trigonal Mo<sub>2</sub>C (P-31m); r²SCAN; elastic shear modulus 154 GPa; Young's modulus of elasticity 398 GPa; vs measured: Mo2C (Pbcn): shear modulus 139 GPa (ultrasonic pulse-echo); Mo2C (phase not stated): Young's modulus 540 GPa